Compound; Symmetry; System; Method; Calculated band gap [eV]; lab value
HfPtSe₃Te; No. 156; (0001) plane strained biaxially by +1.5%, remaining dimensions unchanged; HSE06+D3(BJ); 0.00; -
CuCNS; No. 186; +0.5% equibiaxial strain in (101̄0); HSE06 hybrid DFT; 3.24; unstrained CuCNS (P63mc): band gap 3.6 eV